Simulation summary

Within HSE06+D3, LuScO₃ (lutetium scandium oxide) (R3̄) (remark: with a line 84% as strong at 415 cm⁻¹) is found to have a ν (strongest IR line, HSE06) of 324 1/cm. Within Meep, on r2SCAN, LuHfCN (P4/mmm) is found to have an extinction ratio of the wire-grid polarizer at 193 nm of 34.3 dB and a transmittance of the wire-grid polarizer at 193 nm of 27 %. Within DFT-r2SCAN, the (310) surface of Y5ZnSb4 (I4/m) is found to have a workfunction of 3.9 eV. Nb₆GaGe (niobium gallium germanide) (Pm3̄) was studied in DFT-r2SCAN, where its bulk modulus B_0 equals 179 GPa. the Ni-Be-Zn compound Ni₃Be₂Zn (P4/mmm) was studied in phonons alone in r2SCAN, at 300 K, where its r2SCAN electron mean free path at 300 K, including any spin-orbit correction equals 24.8 nm and its intrinsic (phonon-limited) resistivity ρ_e-ph at T = 300 K (r²SCAN plus SOC correction, if any) equals 5.47 μΩ-cm. Within r2SCAN+rVV10, Cs2MgGeTe4 (C2/c) is found to have a bulk modulus B_0 of 18 GPa. hexagonal Li₂O₂ was studied in DFT-r2SCAN (remark: without LO-TO splitting), where its highest phonon wavenumber at q = 0 (without LO–TO splitting) equals 824 1/cm. When it is measured, the highest zone-centre phonon is 790 cm⁻¹ (powder, Raman). Within Boltzmann equation in PET-MAD, on a structure that the potential relaxed and DFT didn't, Be2AlAsTe2 (P3m1) (temperature: 300, grain: 20) is found to have an average κ_L at 300 K (MLIP, BTE) of 48.36 W m-1 K-1, a maximum directional lattice thermal conductivity κ_lat at T = 300 K (BTE with MLIP force constants) of 53.24 W m-1 K-1, a Boltzmann-transport lattice thermal conductivity κ_l along the poorest-conducting direction at 300 K from a machine-learned force field of 38.60 W m-1 K-1, a highest-to-lowest directional ratio of lattice thermal conductivity κ_l at 300 K obtained by solving the BTE with a machine learning potential (MLP) of 1.38, a MLIP-BTE average κ_lat at 300 K with no isotope scattering of 58.92 W m-1 K-1 and an avg. phonon linewidth/frequency (300 K, BTE, ML potential) of 0.33 %. MgTa₂B₆ (magnesium tantalum boride) (R3̄m) was studied in DFT-r2SCAN, where its magnetic moment per atom equals 0.0 Bohr magnetons per atom. Within r2SCAN+U, Ti₂O₃ (titanium oxide) (Pbcn) is found to have a bulk modulus B_0 of 209 GPa. Measurements on Ti2O3 (α-Al2O3 type, R-3c) find a bulk modulus of 207.29 GPa (300 K, adiabatic, Hill average of single-crystal constants, ultrasonic pulse). The (131̄) surface of Cs₆SBr (C2/m) was studied in r2SCAN+rVV10 (remark: perhaps lowered by a distortion), where its γ_surf equals 0.1 J/m2. ZnInPTe (R3m) (carriers: both) was studied in DFT-HSE06, where its hole Fermi surface complexity factor (HSE06) equals 1.1, its assured hole Fermi surface complexity factor (HSE06) equals 1.1 and its minimum vertical separation between the two highest valence bands near the VBM (HSE06) equals 0.09 eV. the Co-Al compound Co₂Al₅ (P6₃/mmc) was studied in DFT-r2SCAN, where its r2SCAN square-wire resistivity ρ (w = 8 nm, T = 300 K, any SOC correction included) equals 58.1 μΩ-cm, its Drude relaxation time at 300 K (r2SCAN, with any spin-orbit correction) equals 47.8 fs, its ρ_ph(77 K) from Ziman's formula (r2SCAN, with any SOC correction) equals 1.81 μΩ-cm, its ω_p (r2SCAN + SOC correction, if any) equals 2.26 eV, its phonon-limited temperature coefficient of resistivity α (300 K) equals 0.403 % per K and its maximum-to-minimum directional resistivity ratio from r2SCAN with any spin-orbit coupling correction equals 2.06. Within phonons alone in PBEsol, at 300 K, Cu3InS4 (I-42m) is found to have an electronic mean free path ℓ at T = 300 K of 6.5 nm. Within r2SCAN+U, Co₃O₄ (cobalt oxide) (Fd3̄m) is found to have a shear modulus G of 89 GPa and a tensile modulus of 235 GPa. Experiment gives it a shear modulus of 83.7 GPa (polycrystal, 295 K, resonant ultrasound spectroscopy) and a Young's modulus of 219 GPa (polycrystal, 295 K, resonant ultrasound spectroscopy). The (011̄2) surface of Nb-Ru-Rh-Ga compound NbRu₃RhGa₃ (R3̄m) was studied in DFT-PBEsol, where its γ_surf equals 2.4 J/m2. Within DFT-r2SCAN, ScHf₂Ir₂PtSnBiTe (Cm) is found to have a shear modulus G of 63 GPa and a tensile modulus of 166 GPa. Within DFT-r2SCAN, the Cs-Pb-Sn-Bi compound Cs₂PbSnBi₂ (Pnma) is found to have a ρ_calc of 5.56 g/cm³ and a cohesion energy of 2.37 eV atom⁻¹. Within r2SCAN+rVV10, the Rh-Pd-In compound Rh₃PdIn₄ (Im3̄m) is found to have a ρ_calc of 11.01 g/cm³, a signed distance to the hull of all other phases (positive above) of 18 meV atom⁻¹, a cohesion energy of 4.59 eV atom⁻¹ and an electronic density of states at the Fermi level N(E_F) of 0.63 per eV per atom. Within linear response in r2SCAN, LiBe₃Al₄B₄ (lithium beryllium aluminum boride) (P4̄3m) (spin-orbit: if heavy) is found to have an electron-phonon coupling constant λ of 0.23. The (011̄8) surface of Nb₈InSb (niobium indium antimonide) (R3̄m) was studied in DFT-r2SCAN, where its γ_surf equals 1.9 J/m2. Ga₄Si₂As₂TeSe₃ (P3m1) was studied in DD-r2SCANH with spin-orbit coupling, where its computed band gap equals 1.1 eV. Within r2SCAN+rVV10, the Ir-Pd-Pt compound IrPdPt (P3̄m1) is found to have a magnetic moment per atom of 0.0 Bohr magnetons per atom. SrThV₂O₆ (strontium thorium vanadium oxide) (P2₁/m) (temperature: 300) was studied in Boltzmann equation in PET-OMat, on a structure that the potential relaxed and DFT didn't, where its average κ_L at 300 K (MLIP, BTE) equals 4.13 W m-1 K-1, its maximum directional lattice thermal conductivity κ_lat at T = 300 K (BTE with MLIP force constants) equals 5.12 W m-1 K-1, its Boltzmann-transport lattice thermal conductivity κ_l along the poorest-conducting direction at 300 K from a machine-learned force field equals 3.17 W m-1 K-1, its highest-to-lowest directional ratio of lattice thermal conductivity κ_l at 300 K obtained by solving the BTE with a machine learning potential (MLP) equals 1.62, its MLIP-BTE average κ_lat at 300 K with no isotope scattering equals 4.13 W m-1 K-1 and its avg. phonon linewidth/frequency (300 K, BTE, ML potential) equals 2.35 %. Within DFT-r2SCAN, GdLu3O6 (Ibca) is found to have a mean atomic volume of 14 A^3/atom. Al₂CTe (Pna2₁) was studied in DFT-r2SCAN, where its bulk modulus B_0 equals 95 GPa. Within r2SCAN+U, trirutile LiFe₂F₆ (P4₂nm) is found to have a mean atomic volume of 11 A^3/atom. When LiFe2F6 (P42nm) is measured, the volume is 11.34 Å³/atom (diffraction). Within G₀W₀@r2SCAN, chernovite-(Y) (YAsO₄) is found to have a computed difference between the direct and fundamental G0W0 band gaps without excitonic effects of 0.00 eV. MgZn4InAlO8 (Pm) was studied in DFT-r2SCAN, where its computed band gap equals 1.8 eV. Within r2SCAN+rVV10, Ba7Pt2Bi2 (Imm2) is found to have a ρ_calc of 6.66 g/cm³, a signed distance to the hull of all other phases (positive above) of 157 meV atom⁻¹, a cohesion energy of 3.75 eV atom⁻¹ and an electronic density of states at the Fermi level N(E_F) of 0.60 per eV per atom. The (001) surface of Ba4Sr4PbFe4Hf2O16Br6 (P-4m2) was studied in r2SCAN+U, where its γ_surf equals 0.1 J/m2. The (11-26) surface of BaCa2SbN (P63/mmc) was studied in DFT-r2SCAN, where its γ_surf equals 0.8 J/m2.